DFT results

Within GGA-PBEsol, NbRh₃ [Pm3̄m] (remark: without LO-TO splitting) is found to have a highest zone-center phonon of 220 cm⁻¹.

Within GGA-PBEsol, CaPdAu [Imma] (remark: without LO-TO splitting) is found to have a highest zone-center phonon of 232 cm⁻¹.

Mg₂Hg₃Se₃Te₂ [R3m] (+3% biaxial strain in the (0001) plane, other dimensions held) was studied in PET-OMAD-S+D3(BJ) (machine-learned potential) (remark: without LO-TO splitting), where its highest zone-center phonon equals 291 cm⁻¹.

KSr₂Nb₃O₁₀ [P4/mmm] was studied in SevenNet-l3i5 (machine-learned potential) (remark: without LO-TO splitting), where its highest zone-center phonon equals 922 cm⁻¹.

Within PET-MAD-S 1.6 (machine-learned potential), Na4TlI5 [Immm] (remark: without LO-TO splitting) is found to have a highest zone-center phonon of 156 cm⁻¹.

TiAu₅ [Cmmm] was studied in GGA-PBEsol (remark: without LO-TO splitting), where its highest zone-center phonon equals 205 cm⁻¹.

Measurements on unstrained BAs (zinc blende, F-43m) find a highest zone-centre phonon of 698 cm⁻¹ (single crystal, 294 K, Raman spectroscopy). Within PET-OMat-S (machine-learned potential), zinc-blende boron arsenide (+2% biaxial strain in the (110) plane, other dimensions held) (remark: without LO-TO splitting) is found to have a highest zone-center phonon of 671 cm⁻¹.

Within r²SCAN, Cs2TiSe3 [Cmcm] (+1% biaxial strain in the (010) plane) (remark: without LO-TO splitting) is found to have a highest zone-center phonon of 355 cm⁻¹.

Within GGA-PBEsol, Ga₂B₂P₃Sb [R3m] (remark: without LO-TO splitting) is found to have a highest zone-center phonon of 746 cm⁻¹.

La2Au [Fm-3m] was studied in GGA-PBEsol (remark: without LO-TO splitting), where its highest zone-center phonon equals 94 cm⁻¹.

Within GGA-PBEsol, YAg₂Zn₂ [I4/mmm] (-2.4% biaxial strain in the (110) plane) (remark: without LO-TO splitting) is found to have a highest zone-center phonon of 260 cm⁻¹.

Within GGA-PBEsol, CaAl₂Si₂ [P6₃/mmc] (remark: without LO-TO splitting) is found to have a highest zone-center phonon of 385 cm⁻¹.

Within PET-MAD-S 1.6 (machine-learned potential), NbIr₃ [Pm3̄m] (+3% uniaxial strain along [110]) (remark: without LO-TO splitting) is found to have a highest zone-center phonon of 171 cm⁻¹.

ZrTa₃B₄ [Pmm2] was studied in GGA-PBEsol (remark: without LO-TO splitting), where its highest zone-center phonon equals 660 cm⁻¹.

Within GGA-PBEsol, In₂AlAs₃ [Imm2] (remark: without LO-TO splitting) is found to have a highest zone-center phonon of 338 cm⁻¹.

As measured, MoP (P-6m2) has a highest zone-centre phonon of 409 cm⁻¹ (single crystal, Raman at room temperature). Within r²SCAN, MoP [Pnma] (remark: without LO-TO splitting) is found to have a highest zone-center phonon of 409 cm⁻¹.